Computed values

Compound	Symmetry	System	lab value	Theory	Remark	Result
spinel MnS4Sc2	-	+1.6% uniaxial strain along [001], other dimensions held	unstrained MnS4Sc2 (cubic spinel, Fd-3m): ordered moment = 5.27 μB (single crystal, for Mn, 1.38 K, single-crystal neutron diffraction refinement)	DFT (PBE)	-	largest spin moment on one atom 4.097 μB; energy relative to the unstrained cell 1.569 meV/atom; uniaxial stress, positive in tension 1.534 GPa
3R-tungsten disulfide	R3m	+3.6% shear strain between [1-100] and [0001]	-	PET-OMAD-S+D3(BJ) (machine-learned potential)	-	energy relative to the unstrained cell 2.260 meV/atom; shear stress 1.303 GPa
intermetallic Sr2ZnBi2	Ibam	+2.4% uniaxial strain along [001]	-	DFT (r2SCAN)	-	longest distance from Bi to its first shell of neighbours 2.839 Å; mean transverse strain -0.479 %
ScPbPI2	P-6m2	on the lattice of YPbPI2	-	r²SCAN+rVV10	-	mean distance to the nearest neighbour 3.018 Å; mean distance from the Sc site to its 3 nearest neighbours 2.603 Å
ordered MoS0.5SeTe0.5	P3m1	-	-	vdW-DF-C09	-	volume 20.8 Å³ per atom
Ba3Si2 (barium silicide)	P4_32_12	-	-	PBE+D3(BJ)	-	lowest optical phonon at the zone centre (negative if imaginary) 34.48 cm⁻¹
GeNiTi half-Heusler	-	-	-	PW91	-	hole mass (harmonic mean over directions) 0.878 m_e
BiSbSe3	C2/m	-	-	PBE+D3(BJ)	-	volume 26.7 Å³ per atom
BaSnHf2O6 (barium tin hafnium oxide)	I-42m	-	-	DFT (PBE)	-	formation energy -2.92 eV per atom
intermetallic Ta6V4Au5	P4_2/mnm	-	-	DFT (PBE)	-	net magnetic moment 0.00 μB per atom
Li2HfMoO6	R-3	-	-	WC	-	calculated smallest direct gap 2.453 eV
ordered BaZr0.5Ti0.5O3	P4mm	started as Cm	-	rigid-ion Morse (force field)	doubtful	volume 13.8 Å³ per atom
rocksalt rubidium bromide	-	-3% uniaxial strain along [001], other dimensions held	-	PET-OMAD-S (machine-learned potential)	-	energy relative to the unstrained cell 4.156 meV/atom; uniaxial stress, positive in tension -1.221 GPa
MgZnO2	P3m1	-1% biaxial strain in the (10-10) plane	-	DFT (PBEsol)	without LO-TO splitting	highest zone-center phonon frequency 651 cm⁻¹
MnFePdNi	P4mm	-	-	revTPSS	-	net magnetic moment 1.92 μB per atom
K3Cu2NiF9	P4/mmm	-	-	PBE+U	-	largest spin moment on one atom 1.850 μB
TaRuC2	P4/mmm	-	-	DFT (PBE)	-	longitudinal speed of sound in a polycrystal 6.276 km/s; transverse speed of sound in a polycrystal 3.126 km/s; elastic Debye temperature 473.6 K
wurtzite GaP	P63mc	-0.8% uniaxial strain along [0001]	GaP (P63mc): a = 3.839, c = 6.34 Å (nanostructure, powder X-ray diffraction); unstrained GaP (cubic -43m, F-43m): density = 4130 kg/m³	DFT (PBEsol)	-	lattice constant a 3.836 Å; lattice constant c 6.265 Å; density 4.189 g/cm³; mean distance to the nearest neighbour 2.349 Å; shortest distance from P to its first shell of neighbours 2.349 Å; longest distance from P to its first shell of neighbours 2.350 Å
cobalt monosilicide	Fm-3m	-	-	DFT (LDA)	doubtful: it includes the strain energy of another functional's geometry	energy relative to the P213 structure 762.9 meV/atom
ordered Cd0.5Zn0.5S0.5Se0.5	P3m1	-	-	DFT (LDA)	-	formation energy -0.63 eV per atom
TiNbSi2 (titanium niobium silicide)	Immm	-3.6% uniaxial strain along [010]	-	DFT (PBEsol)	-	volume 14.6 Å³ per atom
Bi2PbHfO6 (bismuth lead hafnium oxide)	Pmm2	-	-	DFT (PBEsol)	-	mean electron effective mass 0.60 electron masses
intermetallic PdFeZn2	P4/mmm	-	-	rVV10	-	density of states within about 0.2 eV of the Fermi level 0.502 states/eV per atom; mean Fermi velocity 4.573 10⁵ m/s; spin polarisation near the Fermi level -49.36 %; largest spin moment on one atom 2.310 μB
Tl3BiF6	Fm-3m	at 2 GPa	-	DFT (PBE)	-	lattice constant a 9.623 Å; density 6.979 g/cm³; mean distance to the nearest neighbour 2.512 Å; shortest distance from Bi to its first shell of neighbours 2.249 Å; longest distance from Bi to its first shell of neighbours 2.249 Å; change in volume -5.787 %